Calculated properties

crystal; symmetry; case; expt.; functional; mean atomic volume [A^3/atom]
orthorhombic BaBr2; Pnma; -; volume 33.90 Å³/atom (diffraction); PBEsol+D3; 32
BaAl2SnO6; P4/mmm; at 16 GPa; -; PET-OMAD-S (machine-learned potential); 10
SnGe3SSe2Te; Pmm2; -; -; DFT-PBEsol; 24
BiNbC2; P63mc; at 1 GPa; -; r2SCAN+D3(BJ); 19
SrCaRe₂Bi₄; P4mm; -; -; SevenNet-0 (machine-learned potential); 27
MgZnO₂; R3̄m; -; -; DFT-PBEsol; 10
rock-salt YN; Fm-3m; -; volume 14.65 Å³/atom (diffraction); PET-OMAD-S (machine-learned potential); 14
diindium trioxide; P4̄2₁c; -; In2O3 (R-3c): volume 12.61 Å³/atom (diffraction); DFT-PBE; 16
Fe₅Pt; P3̄m1; -; -; MACE-MPA-0 (machine-learned potential); 13
1T-hafnium(IV) selenide; P3̄m1; -; -; DFT (LDA); 23
B20 CoGe; P213; at 6 GPa; -; r2SCAN+rVV10; 12
γ-trisilicon tetranitride; Fd3̄m; biaxial ε_∥ = -0.75%, (001) plane; unstrained Si3N4 (P63/m): volume 10.39 Å³/atom (200 K, diffraction); DFT-PBEsol; 8
Rb₂O₆IBr; R3m; biaxial ε_∥ = +1%, (101̄0) plane; -; PET-OMat-S+D3(BJ) (machine-learned potential); 19
Ga₇As₃PSb₃; P1; -; -; PET-OMat-S+D3(BJ) (machine-learned potential); 25
Ba2LaTaO6; C2/m; +2% biaxial strain in the (001) plane; -; PW91; 17
SmLaSb2Te2; P4mm; +0.75% biaxial strain in the (100) plane; -; PET-OMat-S (machine-learned potential); 31
Si₈CGe₇; Amm2; uniaxial strain ∥ [100]: -1%; -; PET-MAD-S 1.6 (machine-learned potential); 20
ScPb2NbO6; Amm2; -4.5% biaxial strain in the (100) plane; -; MACE-MPA-0 (machine-learned potential); 14
In₂GaP₂As; Imm2; -; -; DFT (r2SCAN); 25
C54 titanium disilicide; Fddd; uniaxial strain ∥ [001]: +2%; unstrained TiSi2 (Fddd): volume 14.14 Å³/atom (diffraction); PET-OMAD-S (machine-learned potential); 14
CdHgS₂; P3m1; uniaxial strain ∥ [112̄0]: +2%; -; PET-OMat-S (machine-learned potential); 27
CsSc₃Au₂Te₆; C2/m; -; -; DFT (LDA); 29
calcite-type gallium orthoborate; -; biaxial ε_∥ = +2%, (101̄0) plane; unstrained GaBO3 (R-3c): volume 8.53 Å³/atom (100 K, diffraction); PET-MAD-S 1.6 (machine-learned potential); 9
GeBi₂Te₄; R3̄m; -; volume 29.61 Å³/atom (diffraction); optB88-vdW; 34
NiCuAl₂; P4/mmm; uniaxial strain ∥ [001]: +1%; -; DFT-PBEsol; 12
Zn₂Al₅; C2/m; biaxial ε_∥ = +3%, (001) plane; -; MACE-MPA-0 (machine-learned potential); 17
Mn₂Cu₃; I4/mmm; uniaxial strain ∥ [100]: +0.5%; -; MACE-MPA-0 (machine-learned potential); 13
Cu5NiSn2; Amm2; -2% biaxial strain in the (010) plane; -; PET-OMat-S (machine-learned potential); 14
rhodium monogermanide; Pm3̄m; -; RhGe (Pnma): volume 15.01 Å³/atom (diffraction); DFT-PBE; 15
Ga₄SbAs₂P; P4̄2m; biaxial ε_∥ = +3%, (001) plane; -; DFT-PBE; 25
Ge2Si; P3m1; -; -; GFN1-xTB (tight binding); 24
LaIn₆; P4/nbm; -; -; PET-OMat-S (machine-learned potential); 28